First-principles data

crystal	space group	system	method	remark	result	experimental value
monoclinic Mg$_{3}$ZnHg$_{2}$O$_{6}$	C2, No. 5	-	DFT-PBEsol	-	average nearest-neighbor distance around Zn (CN = 4) 1.983 Å; average nearest-neighbor distance around Hg (CN = 4) 2.238 Å	-
trigonal praseodymium(III) oxide	P-3m1, No. 164	(0001) surface, 5.9 Å film	hybrid DFT (HSE06)	-	magnetization M 0.8 μB/atom	-
4H-silicon carbide	-	-	DFT (LDA)	doubtful: it includes the strain energy of another functional's geometry	formation enthalpy -0.2 eV per atom	formation enthalpy = -66.6 kJ/mol, or -0.345 eV/atom (4H)
h-tungsten trioxide	P6/mmm, No. 191	(11-20) surface, 12.3 Å film	HSEsol	-	ionization potential (IP) 7.6 eV	-
tetragonal TiZrCN	P4/mmm, No. 123	-	DFT (r2SCAN)	-	cell volume per atom 11 Å³/atom	-
monoclinic ordered Sb$_{2}$Se$_{0.5}$Te$_{2.5}$	C2/m, No. 12	(010) surface, 4.2 Å film	DFT-PBE	-	surface energy γ 0.1 J/m²	-
hexagonal TaSiC$_{2}$	P6$_{3}$mc, No. 186	In$_\text{Ta}$, 1 in 8	DFT-PBEsol	-	electronic density of states near the Fermi level (within about 0.4 eV) 0.330 states/eV per atom	-
WTiSi2	P-6m2	Hf substituting for W, 1 in 9	DFT-PBE	-	electronic density of states near the Fermi level (within about 0.4 eV) 0.531 states/eV per atom	-
BaCd3O4	Pm-3m	-	DFT-PBE	-	cell volume per atom 16 Å³/atom	-
monoclinic WMoS$_{2}$Se$_{2}$	Cm, No. 8	neutral S$_\text{W}$, 36-atom cell, from the pure elements	DFT-PBE	doubtful: it includes the strain energy of another functional's geometry	defect formation energy 6.3 eV	-
rhombohedral Al$_{8}$P$_{4}$Sb$_{3}$As	R3m, No. 160	-	DFT-PBE	doubtful: it includes the strain energy of another functional's geometry	excess enthalpy over a mechanical mixture of R3m Al$_{2}$PAs and R3m Al$_{2}$PSb 7.882 meV atom⁻¹	-
monoclinic Ga$_{3}$Al$_{2}$As$_{2}$Sb$_{3}$	Cm, No. 8	neutral Sb$_\text{Al}$ (next to 4 Sb), 30-atom cell	PBE+D3(BJ)	-	total spin moment per cell 0.000 μB; highest spin moment of any atom 0.000 μB	-
zincblende gallium nitride	F-43m, No. 216	(110) surface, 8.0 Å film	DFT-PBE	-	conduction band minimum below the vacuum level 4.3 eV	GaN (wurtzite, P63mc): electron affinity = 4.1 eV (298 K)
Hf2ZrSSe5	Cm	-	r²SCAN+D3(BJ)	-	cell volume per atom 25 Å³/atom	-
orthorhombic Ta$_{3}$B$_{4}$	Immm, No. 71	Ti$_\text{Ta}$ (12-fold site), 1 in 15	PET-OMat-S (machine-learned potential)	-	substitutional energy -1.0 eV	-
double perovskite strontium magnesium molybdate	I4/m, No. 87	-	DFT-PBE	-	cell volume per atom 13 Å³/atom	Sr2MgMoO6 (P-1): volume = 12.29 Å³/atom (diffraction)
orthorhombic Ga$_{3}$PAs$_{2}$	Pmn2$_{1}$, No. 31	(100) surface, 5.9 Å film	WC	-	ionization potential (IP) 5.2 eV	-
TiNiSi-type MnCoSi	-	(010) surface, 5.4 Å film	PET-OMat-S (machine-learned potential)	-	surface energy γ 2.4 J/m²	-
monoclinic ordered PdSi$_{0.5}$Ge$_{0.5}$	P2$_{1}$, No. 4	-	revPBE	doubtful: the average over energy may be far from the value at the Fermi level itself, and can even change the other way	electronic density of states near the Fermi level (within about 0.4 eV) 0.336 states/eV per atom	-
AgCuAl2	P4mm	-	DFT (LDA)	-	electronic density of states near the Fermi level (within about 0.4 eV) 0.369 states/eV per atom	-
monoclinic ordered CoGe$_{0.5}$Si$_{0.5}$	P2$_{1}$, No. 4	(001) surface, 17.9 Å film	DFT (r2SCAN)	-	average nearest-neighbour interatomic distance 2.297 Å; extent of the slab's atomic coordinates along the surface normal 17.28 Å; smallest interatomic separation 2.204 Å	-
molybdenum	-	(111) surface, 3.6 Å film	DFT-PBEsol	-	E$_{vac}$ − E$_{F}$ 4.2 eV	work function = 4.3 eV (single crystal, (111) face, thermionic emission)
orthorhombic NiPdGe$_{2}$	Pmn2$_{1}$, No. 31	-	MACE-MPA-0 (machine-learned potential)	without LO-TO splitting	maximum zone-center phonon frequency (no LO-TO splitting) 240 cm-1	-
trigonal TiSiC$_{2}$	P3m1, No. 156	-	PET-MAD-S 1.6 (machine-learned potential)	without LO-TO splitting	maximum zone-center phonon frequency (no LO-TO splitting) 788 cm-1	-